crystal & space group & system & theory & result & expt. \\
\hline
C18H16Cl2N4Pd & P-1, no. 2 & at 1.5 GPa & LDA & calculated smallest direct gap 2.469 eV & - \\
HgZn2SeTe2 & P3m1 & - & LC-ωPBE & calculated smallest direct gap 5.125 eV & - \\
SbGa3Se6 & P21/m, no. 11 & - & TASK & calculated smallest direct gap 1.550 eV & - \\
Mg4SSe3 & Pmn21, no. 31 & - & PBEsol & calculated smallest direct gap 2.688 eV & - \\
TlSeS & P21/c, no. 14 & at 3 GPa & HSE06+D3(BJ) & calculated smallest direct gap 1.324 eV & - \\
orthorhombic AgCNS & Pnnm, no. 58 & +2% uniaxial strain along [001] & DD-RSH-CAM & calculated smallest direct gap 4.779 eV & - \\
AlBN2 & P-4m2 & -1.5% biaxial strain in the (110) plane & WC & calculated smallest direct gap 2.894 eV & - \\
Sn4Se3SC4N4F4 & Pm, no. 6 & - & evGW0@r2SCAN & calculated smallest direct gap 4.606 eV & - \\
C4H6I2N2Zn & Cmcm, no. 63 & - & MS1 & calculated smallest direct gap 4.427 eV & - \\
MgHfO3 & P4mm & - & HSE06 & calculated smallest direct gap 3.935 eV & - \\
C16H8N2 & P-1, no. 2 & at 3 GPa & EV93 & calculated smallest direct gap 1.433 eV & - \\
LaAlTa2O8 & P2, no. 3 & - & HSE06 & calculated smallest direct gap 5.365 eV; median energy of the optical transitions 9.950 eV & - \\
C2N2O3 & Pnma, no. 62 & - & HSE06+D3(BJ) & calculated smallest direct gap 4.338 eV & - \\
PbSeS & P4/mbm, no. 127 & - & LAK & calculated smallest direct gap 1.048 eV & - \\
BN & P-6m2 & +2% uniaxial strain along [1-100] & r2SCAN+rVV10 & calculated smallest direct gap 5.005 eV & BN (hexagonal (layered), P63/mmc): smallest direct gap 6.42 eV (film, 300 K, photocurrent excitation spectroscopy) \\
C14H10Al2Cl4O4 & P-1, no. 2 & - & vdW-DF3-opt2 & calculated smallest direct gap 3.033 eV & - \\
C5H10N2Te2 & C2/c, no. 15 & - & HSE06+D3 & calculated smallest direct gap 2.347 eV & - \\
Hf4SnS6Se4 & P3m1 & at 0.5 GPa & HSE06 & calculated smallest direct gap 2.078 eV & - \\
GeC & P63/mmc, no. 194 & - & HSEsol & calculated smallest direct gap 1.124 eV & - \\
KCdPS4 & I-4, no. 82 & - & DD-RSH-CAM & calculated smallest direct gap 5.163 eV & - \\
BaTl2O4 & Cmcm, no. 63 & - & HSE06 & calculated smallest direct gap 1.326 eV & - \\
SeOCl2 & P21/m & - & r2SCAN+rVV10 & calculated smallest direct gap 3.517 eV & - \\
SnS2 & R-3m, no. 166 & -1.2% uniaxial strain along [1-100] & HSE06+D3 & calculated smallest direct gap 2.359 eV; energy relative to the unstrained cell 1.306 meV/atom; uniaxial stress, positive in tension -1.462 GPa & unstrained SnS2 (CdI2 type, P-3m1): smallest direct gap 2.88 eV (single crystal, forbidden direct transitions, optical absorption) \\
SnCl2F & I4/mmm, no. 139 & - & HSE06 & calculated smallest direct gap 3.224 eV & - \\